First-principles data

Task: estimate the PBEsol result for Eu2PBr [R-3m, No. 166].
Answer: lattice constant a 4.194 Å, lattice constant c 20.91 Å, density 6.488 g/cm³, mean distance to the nearest neighbour 2.924 Å and mean distance from Eu to its 6 nearest neighbours 2.989 Å
Measurements on it find a = 4.385, c = 21.9 Å (diffraction).

Q: What does r2SCAN give for Ge on the Sn site in CaPd2Sn [P63/mmc, No. 194] (1 in 8)?
A: The lattice constant a is 4.541 Å, the lattice constant c is 9.267 Å, the mean distance from the doped site to its 6 nearest neighbours is 2.624 Å and the change in volume per atom is -0.848 %.

Task: estimate the r2SCAN result for Se on the As site (site 3 of 4) in In3Ga3P2As4 [P1, No. 1] (1 in 8).
Answer: lattice constant a 4.143 Å, lattice constant b 7.181 Å, lattice constant c 10.93 Å, mean distance from the doped site to its 4 nearest neighbours 2.686 Å and change in volume per atom 1.660 %

Task: estimate the r2SCAN result for Ga on the Al site in Ag5Al2 [P-1, No. 2] (1 in 8).
Answer: lattice constant a 4.948 Å, lattice constant b 6.842 Å, lattice constant c 7.404 Å, mean distance from the doped site to its 12 nearest neighbours 2.867 Å and change in volume per atom 0.183 %